DFT results

Nb3Zn (Pm-3m) by r2SCAN → V/N 17 Å³/atom
Sr3Au8Bi (R3m) by r2SCAN → V/N 23 Å³/atom
Cs4Be3O5 (C2/c) by r2SCAN → V/N 19 Å³/atom
BaEuSn (Pnma) by r2SCAN → V/N 40 Å³/atom
C16H12I2MnN8 (C2/c) by r2SCAN+rVV10 → V/N 12 Å³/atom
ScHfInAl (P4mm) by r2SCAN → V/N 20 Å³/atom
HfZrMoPd (F-43m) by r2SCAN → V/N 18 Å³/atom
Pd11In5 (P2/m) by r2SCAN → V/N 16 Å³/atom
AgHg2GaTe4 (I-42m) by r2SCAN+rVV10 → V/N 32 Å³/atom
Ta3Nb2Ir (Cmmm) by r2SCAN → V/N 17 Å³/atom
Ca3BiP (P2/m) by r2SCAN+rVV10 → V/N 30 Å³/atom
Sc2TiNbN4 (P2/m) by r2SCAN → V/N 11 Å³/atom
La10Os2Br15 (P-1) by r2SCAN+rVV10 → V/N 35 Å³/atom
LiBaTmCl6 (P-31c) by r2SCAN+rVV10 → V/N 28 Å³/atom
Ca2Pt3 (Cmce) by r2SCAN → V/N 21 Å³/atom
Ca4Mn2Al2O11 (Fmmm) by r2SCAN+U → V/N 11 Å³/atom
CaPd2As2 (P4/nmm) by r2SCAN → V/N 19 Å³/atom
Sr2CaNbO6 (C2/m) by r2SCAN → V/N 14 Å³/atom
Li3ClF2 (Immm) by r2SCAN → V/N 11 Å³/atom
HfTi5C4 (C2/m) by r2SCAN → V/N 13 Å³/atom
Pd13Sn2 (P-1) by r2SCAN → V/N 15 Å³/atom
C14H24FeKN8 (I4/m) by r2SCAN+rVV10 → V/N 9 Å³/atom; vs lab value: volume = 9.90 Å³/atom (298 K, diffraction)
AsBr5Cl6 (P-1) by r2SCAN+rVV10 → V/N 29 Å³/atom
La6P2N (P2_1/c) by r2SCAN+rVV10 → V/N 27 Å³/atom
SnP2O7 (P21/c) by r2SCAN → V/N 14 Å³/atom; vs lab value: SnP2O7 (Pa-3): volume = 14.04 Å³/atom (diffraction)
Fr2AmCl8 (C2/m) by r2SCAN+rVV10 → V/N 35 Å³/atom
Ce3CCl5 (C2/c) by r2SCAN+U → V/N 27 Å³/atom
LaRhF6 (R-3) by r2SCAN → V/N 16 Å³/atom
C26H24CoN10O4S4 (P-1) by r2SCAN+rVV10 → V/N 10 Å³/atom
TlYSe2 (P6_3/mmc) by r2SCAN+rVV10 → V/N 29 Å³/atom
Rb2Ag3PaBr12 (R-3m) by r2SCAN+rVV10 → V/N 40 Å³/atom
Y2NiPtGa4 (Amm2) by r2SCAN → V/N 18 Å³/atom